Simulation summary

monoclinic RbInAs (C2/m) was studied in HSE06, where its calculated band gap equals 0.92 eV.
Within r2SCAN+D3(BJ), tetragonal W₅Se₂ (I4/mmm) is found to have a density of states within about 0.2 eV of the Fermi level of 0.486 states/eV per atom, a shear modulus (Hill average) of 43.70 GPa, a Young's modulus (Hill average) of 116.8 GPa, an elastic constant C11 of 348.8 GPa, an elastic constant C12 of 82.28 GPa and an elastic constant C13 of 57.59 GPa.
Within AM05, orthorhombic Ba₃CaTe₂Se₂ (Ima2) is found to have a hole mass (harmonic mean over directions) of 0.402 m_e.
tetragonal LaScAl₂O₆ (P4/mmm) (P = 9 GPa) was studied in HSE06, where its calculated band gap equals 3.52 eV.
Within PBE0, tetragonal Ag₂InAsS₄ (I4̄) is found to have a calculated smallest direct gap of 2.693 eV.
Within HISS, cubic PuSi₃ (Pm3̄m) (remark: not the ground state) is found to have a spin polarisation near the Fermi level of 1.09 % and a largest spin moment on one atom of 4.774 μB.
orthorhombic CaSc₂O₄ (calcium scandium oxide) (Pnma) (P = 10 GPa) was studied in PBEsol, where its volume equals 10.9 Å³ per atom. When CaSc2O4 (Pnma) at ambient pressure is measured, the volume is 11.80 Å³/atom (diffraction).
Within optB88-vdW, orthorhombic SnGeO₃ (Cmcm) (remark: doubtful: it relaxed to a cell whose proportions differ from the given one's by over 8%) is found to have a calculated smallest direct gap of 1.373 eV.
monoclinic C₇H₃F₂N (P2₁/m) (P = 3 GPa) was studied in r2SCAN+D3(BJ) (remark: without LO-TO splitting), where its highest zone-center phonon frequency equals 3281 cm⁻¹.
Within rVV10, triclinic C₂H₇N₃Se₂ (P1̄) is found to have a bulk modulus of 23 GPa.
Within r2SCAN+rVV10, cubic V₃Ag (Pm3̄m) is found to have a calculated band gap of 0.00 eV.
1T-hafnium(IV) selenide was studied in r2SCAN+D3(BJ), where its calculated band gap equals 0.82 eV. When it is measured, the band gap is 1.13 eV (n-type).
Within PBEsol, tetragonal ZrTiIr₄Cu₂ (P4/mmm) (-2% (100) biaxial strain) is found to have a volume of 13.9 Å³ per atom.
monoclinic AuF₃ (auric fluoride) (C2/m) (same cell size and shape as CuF₃) was studied in r2SCAN+D3(BJ) (remark: doubtful: the result may have an error that comes from the set-up or the analysis), where its reflectance at 589 nm equals 5.451 %, its refractive index at 589 nm equals 1.447 and its extinction coefficient at 589 nm equals 0.366.
Within HSE06, rhombohedral Rb₅LiSbAs (R3m) (same cell size and shape as K₅LiSbAs) is found to have a mean distance to the nearest neighbour of 3.128 Å and a mean distance from the Rb site to its first shell of neighbours of 3.796 Å.
rhombohedral SrLaBiZrO₆ (R3) was studied in PBEsol, where its median energy of the optical transitions equals 6.831 eV.
D024 TiPt₃ (+1% (101̄0) biaxial strain) was studied in MEAM (force field), where its volume equals 15.5 Å³ per atom. Experiment gives unstrained TiPt3 (P-3m1) a volume of 14.61 Å³/atom (diffraction).
HfTiO4 (Cmmm) was studied in BEEF-vdW, where its volume equals 11.8 Å³ per atom.
rhombohedral Ti₅Ga₂C₃ (R3̄m) was studied in LDA, where its density of states within about 0.2 eV of the Fermi level equals 0.325 states/eV per atom.
Within DD-PBE0, hexagonal LaFCl₂ (P6₃/mmc) is found to have a calculated smallest direct gap of 7.267 eV.
trigonal In₃Al₃P₅Sb (P3m1) (+1.5% (101̄0) biaxial strain) was studied in PBEsol, where its volume equals 24.5 Å³ per atom.
Within PBEsol+D3, O (P42/mnm) (at 4.5 GPa) is found to have a volume of 12.8 Å³ per atom.
Within BEEF-vdW, InGa2 (I4/mmm) (remark: doubtful: the k-mesh, or the interpolation on it, may be too coarse) is found to have a volume of 22.8 Å³ per atom.
Within MS0, orthorhombic TiMnPdCd (Pmmm) (remark: doubtful) is found to have a net magnetic moment of 0.39 μB per atom.
Within LDA, cubic Na₃AsS₄ (sodium tetrathioarsenate) (I4̄3m) is found to have a mean electron effective mass of 0.51 electron masses.
monoclinic Cs₂KInF₄ (Cm) was studied in r2SCAN, where its shear modulus (Hill average) equals 6.18 GPa, its Young's modulus (Hill average) equals 16.78 GPa, its Poisson's ratio (Hill average) equals 0.357, its longitudinal speed of sound in a polycrystal equals 2.594 km/s and its transverse speed of sound in a polycrystal equals 1.223 km/s.
orthorhombic Ag₉Zn (Pmmm) was studied in HSE06, where its calculated band gap equals 0.00 eV.
Within PBEsol+DMFT, A15 Nb₃Si (Pm3̄n) (+2.4% biaxial strain in (111), no Poisson relaxation) is found to have a calculated band gap of 0.00 eV. When unstrained Nb3Si (Pm-3n) is measured, the band gap is 0 eV (a metal, no gap).
Within HSE06, trigonal Ga₅Sb₃N₇As (P3m1) is found to have a density of states within about 0.4 eV of the Fermi level of 0.254 states/eV per atom.
orthorhombic VCr (Imma) was studied in r2SCAN, where its lattice constant a equals 2.895 Å, its lattice constant b equals 4.019 Å, its lattice constant c equals 8.375 Å, its density equals 7.015 g/cm³ and its mean distance to the nearest neighbour equals 2.472 Å.
Within EAM (force field), NiAg4 (Immm) is found to have a volume of 16.1 Å³ per atom.
tetragonal SrCu₂O₂ (I4₁/amd) (uniaxially strained by +2.25% along [110]) was studied in HSE06, where its calculated smallest direct gap equals 3.168 eV, its hole mass (harmonic mean over directions) equals 0.855 m_e, its energy relative to the unstrained cell equals 1.193 meV/atom and its uniaxial stress, positive in tension equals 1.319 GPa. Experimentally, unstrained SrCu2O2 (I41/amd) has a band gap of 3.3 eV (298 K).